Simulation summary

When TaWGeSi3 in #8 is calculated with PET-MAD-S 1.6 (machine-learned potential) (remark: without LO-TO splitting), the highest Γ-point phonon frequency is 367 cm^-1.
We ran SevenNet-l3i5 (machine-learned potential) on κ-AlFe3C in #221 (remark: without LO-TO splitting) and found that its highest Γ-point phonon frequency is 799 cm^-1.
We ran DFT (PBEsol) on InLiO2 in #65 (remark: without LO-TO splitting) and found that its highest Γ-point phonon frequency is 563 cm^-1.
When NiSi in Pmmn (-2.25% uniaxial strain along [100]) is calculated with PET-OMat-S (machine-learned potential) (remark: without LO-TO splitting), the highest Γ-point phonon frequency is 405 cm^-1. In experiments on NiSi (Pnma), the highest zone-centre phonon is 398 cm⁻¹ (film, Raman scattering at room temperature).
When Pd2Si in Pnma is calculated with DFT (PBEsol) (remark: without LO-TO splitting), the highest Γ-point phonon frequency is 427 cm^-1.
When MgLi7 in #187 is calculated with MEAM (force field) (remark: without LO-TO splitting), the highest Γ-point phonon frequency is 260 cm^-1.
When Sr2ZrSnO6 in I4/m is calculated with SevenNet-0 (machine-learned potential) (remark: without LO-TO splitting), the highest Γ-point phonon frequency is 746 cm^-1.
We ran GFN1-xTB (tight binding) on B2NP in #187 (remark: doubtful: it relaxed to a cell whose proportions differ from the given one's by over 8%; without LO-TO splitting) and found that its highest Γ-point phonon frequency is 1361 cm^-1.
When MgScCH in #123 is calculated with SevenNet-l3i5 (machine-learned potential) (remark: without LO-TO splitting), the highest Γ-point phonon frequency is 862 cm^-1.
When L12 InAg3 (at a pressure of 15 GPa) is calculated with DFT (PBEsol) (remark: without LO-TO splitting), the highest Γ-point phonon frequency is 206 cm^-1.
When InAlN2 in P3m1 (-2% biaxial strain in the (0001) plane) is calculated with PET-OMat-S (machine-learned potential) (remark: without LO-TO splitting), the highest Γ-point phonon frequency is 712 cm^-1.
When Hg2ClI in #107 (under uniaxial strain of +1% in the [110] direction) is calculated with DFT (LDA) (remark: without LO-TO splitting), the highest Γ-point phonon frequency is 243 cm^-1.
We ran DFT (LDA) on MoO3-II in P21/m (remark: without LO-TO splitting) and found that its highest Γ-point phonon frequency is 1031 cm^-1. As measured, MoO3 (orthorhombic alpha, Pnma) has a highest zone-centre phonon of 996 cm⁻¹ (300 K, micro-Raman).
We ran PBE+D3 on Al2AsSb in #160 ((0001) in-plane biaxial strain of +1.5%) (remark: without LO-TO splitting) and found that its highest Γ-point phonon frequency is 351 cm^-1.
When Ni5Si3 in #65 is calculated with DFT (PBE) (remark: without LO-TO splitting), the highest Γ-point phonon frequency is 445 cm^-1.
We ran DFT (PBEsol) on Ru2LaGe2 in #139 ((110) in-plane biaxial strain of -2%) (remark: without LO-TO splitting) and found that its highest Γ-point phonon frequency is 301 cm^-1.
We ran DFT (LDA) on a 2D sheet of MoSeTe (in-plane ε_xx = ε_yy = +4.8%) (remark: without LO-TO splitting) and found that its highest Γ-point phonon frequency is 309 cm^-1.
We ran PET-OMat-S (machine-learned potential) on AuNiGe2 in #31 (remark: without LO-TO splitting) and found that its highest Γ-point phonon frequency is 246 cm^-1.
When Zr3C in P6322 is calculated with SevenNet-l3i5 (machine-learned potential) (remark: without LO-TO splitting), the highest Γ-point phonon frequency is 436 cm^-1.
When α-CsCl (at a pressure of 2 GPa) is calculated with DFT (PBEsol) (remark: without LO-TO splitting), the highest Γ-point phonon frequency is 120 cm^-1. Experimentally, CsCl (Pm-3m) has a highest zone-centre phonon of 101 cm⁻¹ (film, far-infrared transmission).
We ran MACE-MPA-0 (machine-learned potential) on NiSc5Sb3 in #193 (remark: without LO-TO splitting) and found that its highest Γ-point phonon frequency is 219 cm^-1.
When Nb3Ta2TiN6 in #156 is calculated with PET-MAD-S 1.6 (machine-learned potential) (remark: without LO-TO splitting), the highest Γ-point phonon frequency is 771 cm^-1.
We ran PET-OMat-S (machine-learned potential) on Al2CrB2 in #44 (remark: without LO-TO splitting) and found that its highest Γ-point phonon frequency is 941 cm^-1.
When a 2D sheet of HfS2 is calculated with MS2 (remark: without LO-TO splitting), the highest Γ-point phonon frequency is 332 cm^-1.
When hcp Ag is calculated with optB88-vdW (remark: without LO-TO splitting), the highest Γ-point phonon frequency is 181 cm^-1.
When AlB2-type TaB2 in #191 (+2.25% shear, axes [11-20] and [1-100]) is calculated with PET-MAD-S 1.6 (machine-learned potential) (remark: without LO-TO splitting), the highest Γ-point phonon frequency is 856 cm^-1.
We ran PET-MAD-S 1.6 (machine-learned potential) on Ge7Si in #25 (remark: without LO-TO splitting) and found that its highest Γ-point phonon frequency is 380 cm^-1.
We ran GFN1-xTB (tight binding) on zinc-blende InAs in F-43m (-1.5% biaxial strain in the (001) plane) (remark: without LO-TO splitting) and found that its highest Γ-point phonon frequency is 234 cm^-1. Experimentally, unstrained InAs (F-43m) has a highest zone-centre phonon of 221.8 cm⁻¹ (polycrystal, 295 K, micro-Raman).
We ran DFT (PBEsol) on ScTaC2 in R-3m (-0.8% biaxial strain in the (0001) plane) (remark: without LO-TO splitting) and found that its highest Γ-point phonon frequency is 723 cm^-1.
When Nb2TaTiN4 in #156 is calculated with DFT (PBEsol) (remark: without LO-TO splitting), the highest Γ-point phonon frequency is 680 cm^-1.
We ran SCC-DFTB (tight binding) on hexagonal diamond Si in #194 (under uniaxial strain of -1% in the [1-100] direction) (remark: without LO-TO splitting) and found that its highest Γ-point phonon frequency is 510 cm^-1. Experiment gives unstrained Si (4-layer polytype, P63/mmc) a highest zone-centre phonon of 516 cm⁻¹ (powder, Raman at room temperature).
We ran PBE+D3(BJ) on 2H-PbI2 in #164 ((0001) in-plane biaxial strain of -0.75%) (remark: without LO-TO splitting) and found that its highest Γ-point phonon frequency is 113 cm^-1. Experimentally, PbI2 (P-3m1) has a highest zone-centre phonon of 93.97 cm⁻¹ (film, Raman spectroscopy).